{"compound": "LiVF4", "space_group": "#13", "method": "HSE", "calculated VBM–CBM gap [eV]": 3.59}
{"compound": "La6Bi3TeSe2", "space_group": "#12", "method": "r2SCAN+rVV10", "centre of gravity of the occupied Bi 6p states with respect to the Fermi energy [eV]": -2.27, "n(Te 5s) per atom summed over filled states": 1.6, "centre of gravity of the occupied Te 5s states with respect to the Fermi energy [eV]": -12.16, "n(Te 5p) per atom summed over filled states": 4.4, "centre of gravity of the occupied Te 5p states with respect to the Fermi energy [eV]": -3.96, "n(Se 4p) per atom summed over filled states": 4.5}
{"compound": "Ca2BiAt", "space_group": "#166", "method": "r2SCAN+rVV10", "volume per atom [Å³/atom]": 36.4}
{"compound": "La8Zn2In", "space_group": "#12", "method": "r²SCAN", "imaginary part of the interband dielectric function at 3 eV": 8.8, "imaginary part of the interband dielectric function at 5 eV": 4.9}
{"compound": "AgAsO3", "space_group": "#148", "method": "r²SCAN", "volume per atom [Å³/atom]": 11.9, "measured": "AgAsO3 (Pca21): volume 13.57 Å³/atom (diffraction)"}
{"compound": "La4N2S", "space_group": "#12", "method": "r²SCAN", "closest La–N contact distance [angstrom]": 2.55, "closest La–S contact distance [angstrom]": 2.96}
{"compound": "Pd3PtZn4", "space_group": "Pmmm", "method": "r²SCAN", "volume per atom [Å³/atom]": 14.0}
{"compound": "AgV2S4", "space_group": "#12", "method": "r²SCAN", "formation energy from the elements [eV per atom]": -0.91}